Calculated properties

Formula  Space group  System  Theory  Remark  Result  experiment
rutile FeF2  P42/mnm  -  MACE-MPA-0 (machine-learned potential)  -  average volume per atom 13 A^3/atom  volume 12.17 Å³/atom (diffraction)
TiO2  Fd-3m  -0.8% uniaxial strain along [001]  PBE  -  mass per unit volume 1.789 g/cm³; average nearest-neighbour interatomic distance 1.819 Å; minimum distance from O to its nearest neighbors 1.819 Å; longest O bond length in the first coordination shell 1.819 Å; ⟨ε⊥⟩ 0.347 %  unstrained TiO2 (rutile, P42/mnm): density 4.26 g/cm³ (specific gravity)
HfZr2SnO8  C222  on the lattice of HfZr2TiO8  r2SCAN  -  average nearest-neighbour interatomic distance 2.031 Å; average Sn-site bond length (6 nearest neighbors) 2.041 Å  -
SrAg2Al2  I4/mmm  -  LDA  -  density of states N(E) averaged over approximately EF ± 0.2 eV 0.524 states/eV per atom  -
Ba2ZrTiO6  P4/mmm  -2.4% (110) biaxial strain  PBE  -  out-of-plane strain ε⊥ for the (110) orientation 1.653 %  -
Pb2MnZnO4  P4/mmm  -  PET-OMat-S (machine-learned potential)  not the ground state  average volume per atom 17 A^3/atom  -
Li4Fe4As3Bi  P4mm  -  PBEsol  -  ΔEf -0.3 eV per atom  -
ZrGa2-type TiAl2  -  +2.25% strain along the [001] axis, no transverse cell relaxation  PET-OMat-S (machine-learned potential)  -  lowest zone-center optical phonon frequency (negative if imaginary) 190.6 cm^-1  -